Simulation summary

With optB88-vdW, we obtain for Ru2Ir (Immm) (remark: doubtful: it includes the strain energy of another functional's geometry) a formation energy of 0.00 eV/atom.
Calculations on magnesium germanium nitride (P3m1) (+1.5% uniaxial strain along [0001]) with GGA-PBEsol yield a volume of 12.1 Å³/atom.
With GGA-PBE, we obtain for hafnium silicate (F-43m) (on the lattice of GeSiO4) (remark: doubtful) a mean distance to the nearest neighbour of 1.578 Å.
With PET-OMat-S (machine-learned potential), we obtain for Ge2SbAlTe5 (P3m1) (remark: doubtful: it includes the strain energy of another functional's geometry) a formation energy of -0.16 eV/atom.
When Mg2Sn (Fm-3m) is measured, the volume is 25.73 Å³/atom (diffraction). Calculations on antifluorite magnesium stannide (Fm-3m) with vdW-DF-cx yield a volume of 26.2 Å³/atom.
Calculations on NaCrSe2 (R-3m) with LDA yield a calculated band gap of 0.56 eV.
With r²SCAN, we obtain for NbMo3N4 (P2/m) a mean distance from the Nb site to its 6 nearest neighbours of 2.200 Å.
With GGA-PBEsol, we obtain for hcp tantalum (P6_3/mmc) a density of states within about 0.2 eV of the Fermi level of 1.257 states/eV per atom and an energy relative to the bcc structure of 289.4 meV/atom.
With PBE+U, we obtain for Eu10Ru6Ga3Al (R3) a net magnetic moment of 3.49 μB/atom.
Calculations on CdHgS2 (R3m) with BLYP (remark: doubtful: the gap is so narrow that the bands may be crossed or inverted) yield a calculated smallest direct gap of 0.068 eV.
Calculations on Ga5AlP5Sb (P3m1) with GGA-PBEsol yield a bulk modulus of 76 GPa.
In the lab, unstrained CuGaSe2 (chalcopyrite, I-42d) shows a highest zone-centre phonon of 273 cm⁻¹ (single crystal, E mode, Raman). With GGA-PBE, we obtain for chalcopyrite copper gallium diselenide (+3% biaxial strain in the (001) plane) (remark: without LO-TO splitting) a highest zone-center phonon frequency of 221 cm-1.
Calculations on TiSnSe4 (P3m1) (P3m1 order with 50% unlike pairs) with rVV10 yield a formation energy of -0.63 eV/atom.
Calculations on Y2GeSiO7 (Cm) (+0.75% biaxial strain in the (010) plane) with GGA-PBE yield a lattice constant a of 7.033 Å, a lattice constant b of 9.077 Å, a lattice constant c of 4.930 Å, a density of 4.216 g/cm³, a mean distance to the nearest neighbour of 1.798 Å and a shortest distance from Ge to its first shell of neighbours of 1.756 Å.
With GGA-PBEsol, we obtain for La2ScAlO6 (P4/mmm) a formation energy of -3.43 eV/atom.
With HSE06@PBE, we obtain for ZnPbO2 (P4mm) a calculated smallest direct gap of 3.184 eV.